Simulation summary

## Si4GeC3 [Cm]
DFT-PBEsol results
ρ_calc: 3.654 g cm⁻³
average distance from each atom to its closest neighbor: 1.955 angstrom
lattice parameter along the a axis: 12.33 angstrom
lattice parameter b: 3.182 angstrom
lattice constant c: 5.773 angstrom
lattice parameter β (conventional cell): 117.5 degrees

## NbTaLi2O6 [No. 146], neutral Li-site vacancy (V_Li) (site 1 of 2), 40-atom cell
DFT-PBE results
total spin moment ms of the cell: 1 Bohr magnetons
largest atomic spin magnetic moment: 0.076 Bohr magnetons

## BaSrTiSnO6 [Pmmm]
DFT-PBEsol results
formation energy: -2.77 eV/atom

## SnCuAg [No. 139], Au substituting for Cu (Au_Cu), 25% Au
DFT-r2SCAN results
density of electronic states g(E) within roughly 0.4 eV on either side of the Fermi level: 0.315 states/eV per atom

## Ti2WSi6 [C222]
PET-MAD-S 1.6 (machine-learned potential) results
formation energy: -0.44 eV/atom

## WMoGe2Si2 [Cm], (010) surface, 9.8 Å film
DFT-r2SCAN results
theoretical E_gap: 0.00 eV

## GeSiO4 [Cmmm], (010) surface, 15.3 Å film
PBE+D3(BJ) results
E_vac − E_VBM: 7.64 eV

## InSc2YN4 [No. 166], C substituting for N (C_N) (next to 3 In and 3 Sc), 25% C
DFT-PBE results
theoretical HOMO-LUMO energy gap ΔEHL: 0.000 eV

## rutile SnO2(100), 9.5 Å film
PBE+D3 results
E_vac − E_VBM: 8.16 eV
experimental value: SnO2 (P42/mnm): ionisation energy = 7.9 eV (valence band maximum relative to vacuum)

## MgTa2O6 [P42/mnm]
HSE06@PBE results
theoretical minimum direct energy gap: 4.844 eV
experimental value: band gap = 4.28 eV (absorption edge in optical transmission)

## TiCs2PCl [No. 187]
DFT-HSE06 results
net magnetic moment μ: 0.37 μ_B/atom

## Hf2N2Se(10-11) [No. 164], 5.6 Å film
vdW-DF results
work function Φ: 3.07 eV

## ordered W0.5Mo0.5(010) [No. 65], 9.0 Å film
DFT-PBE results
average distance from each atom to its closest neighbor: 2.679 angstrom
slab thickness between the outermost nuclei: 6.619 angstrom
shortest interatomic distance d_min: 2.661 angstrom

## ordered ZnS0.4Se0.6(100) [No. 119], 6.0 Å film
DFT-PBE results
theoretical minimum direct energy gap: 1.972 eV
experimental value: ZnS0.4Se0.6 (alloy, F-43m): band gap = 2.83 eV (film, optical transmittance)

## CsCl-type AlCo, neutral antisite Al on the Co sublattice (Al_Co), 32-atom cell, Co-rich
DFT-PBE results
ΔEf: 3.07 eV

## NiCoB2 [No. 38]
DFT-PBE results
lowest optical phonon frequency at Γ (imaginary shown as negative): 230.7 cm-1

## delafossite AgCrO2 [R-3m], Zn substituting for Ag, 1 in 7
LDA+U results
remark: not the ground state
theoretical max. energy gap near EF: 0.571 eV
theoretical HOMO-LUMO energy gap ΔEHL: 0.000 eV
experimental value: undoped AgCrO2 (R-3m): band gap = 1.68 eV

## SnTiPb2O6 [No. 38]
DFT (LDA) results
remark: doubtful
directionally averaged hole effective mass (harmonic mean): 0.665 m_e

## GeSe2, neutral antisite Se on the Ge sublattice (Se_Ge) in a sheet, 36-atom cell, Ge-rich
SevenNet-l3i5 (machine-learned potential) results
ΔEf: 1.57 eV

## SnHfO4 [No. 65]
rSCAN results
remark: doubtful: it includes the strain energy of another functional's geometry
formation energy: -2.94 eV/atom

## Al7Cu [No. 12], under -3.6% of biaxial strain in the (001) plane ({111} on the underlying cubic axes)
DFT-r2SCAN results
density of electronic states g(E) within roughly 0.4 eV on either side of the Fermi level: 0.331 states/eV per atom

## CdHf [No. 129]
DFT-PBEsol results
formation energy: -0.11 eV/atom

## costibite CoSbS [Pmn21]
DFT-PBEsol results
density of electronic states g(E) within roughly 0.4 eV on either side of the Fermi level: 0.258 states/eV per atom

## Hf2Ta2VC5 [R3m]
DFT-PBEsol results
formation energy: -0.78 eV/atom